Formula, Symmetry, Case, Method, Calculated band gap [eV], observed
Sn3GeS2Se6, P3m1, (0001) plane strained biaxially by -1.6%, HSE06+D3(BJ), 0.60, -
Mg2SrH6, P4/mmm, 12 GPa, hybrid DFT (HSE06), 3.66, -
MgCdSSe, P3m1, +3% biaxial strain in the (0001) plane, GW (G₀W₀@r2SCAN), 2.59, -
ZnFe2MnN, P4/mmm, (110) plane strained biaxially by -1%, hybrid DFT (HSE06), 0.00, -
stannous selenide, P3m1, (0001) plane strained biaxially by +2.4%, hybrid DFT (HSE06), 0.31, "unstrained SnSe (orthorhombic (GeS-type, Pnma)): band gap = 0.89 eV (single crystal, 300 K, optical absorption)"
ZnBa3O, Pm-3m, lattice fixed to that of Ca3ZnO, hybrid DFT (HSE06), 0.00, -
PCl2Br, P1, -, HSE06+D3(BJ), 3.69, -
potassium hexabromotellurate(IV), I4/m, lattice fixed to that of Rb2TeBr6, GW (G₀W₀@r2SCAN), 3.93, unstrained K2TeBr6 (P21/c): optical gap = 2.17 eV (optical)
AuRb2As, Cmcm, -, hybrid DFT (HSE06), 1.56, -
RuYSi, P4/nmm, lattice fixed to that of YNiSi, hybrid DFT (HSE06), 0.00, -
AlAgSSe, I212121, -, DFT (r2SCAN), 2.09, -
Ni2NbMg, P4/mmm, -, DFT-PBEsol, 0.00, -
SrBrI, P4/nmm, -, hybrid DFT (HSE06), 4.75, SrBrI (Pnma): optical gap = 5.7 eV (78 K)
ZnCd6S2Se5, R3m, -, PBE0, 2.22, -
Cd4Ba2P2SbAs, I4mm, lattice fixed to that of Ba2Ca4P2SbAs, DFT-PBEsol, 0.00, -
Cs4AgI3, Cmmm, at 4 GPa, vdW-DF3-opt1, 1.47, -
Zn5Ga2Ag, C2/m, lattice fixed to that of AgGa2Al5, DFT (r2SCAN), 0.00, -
titanium disulphide, R3m, lattice fixed to that of TiSe2, r2SCAN+rVV10, 0.24, "TiS2 (P-3m1): band gap = 0.3 eV (give or take 0.1, an indirect gap, at an unstated temperature, by angle-resolved photoemission, on a nearly stoichiometric sample)"
GePb2Si2C4Sn, P1, +1% axial strain along [001] at fixed cross-section, DFT (r2SCAN), 0.62, -
ZrPd2Ga, Fm-3m, -, PBEsol+DMFT, 0.00, -
Cd4K2RbCsAs4, C2/m, -, LC-ωPBE, 5.29, -
PtRuSc2, P4/mmm, (100) plane strained biaxially by +3%, hybrid DFT (HSE06), 0.00, -
Ga2CuLiSe2S2, C2, -, hybrid DFT (HSE06), 2.54, -
ReBa2H7, Cm, (001) plane strained biaxially by -0.8%, DFT-PBEsol, 1.29, -
Ta3MoW4, P4/mmm, -, vdW-DF3-opt1, 0.00, -
Ti3Te2Se, R32, on the lattice of Zr3Te2Se, HISS, 0.00, -
AlInMg2Sr, I4mm, -, DFT-PBEsol, 0.00, -
MgBaSe2, Cmcm, -, HSE03, 2.63, -
AlGaIn2P4, Cm, (100) plane strained biaxially by -3.6%, GW (G₀W₀@HSE06), 1.64, "unstrained Al0.25Ga0.25In0.5P (alloy, F-43m): band gap = 2.25 eV (disordered alloy, at direct-indirect crossover composition)"
BaO, P63/mmc, -, hybrid DFT (HSE06), 3.48, "BaO (rocksalt, Fm-3m): band gap = 4.0 eV"
Al3AgPtRu, Amm2, lattice fixed to that of RuPtCuAl3, hybrid DFT (HSE06), 0.00, -
In2LaCsI6, R3, (0001) plane strained biaxially by +1.6%, TASK, 2.85, -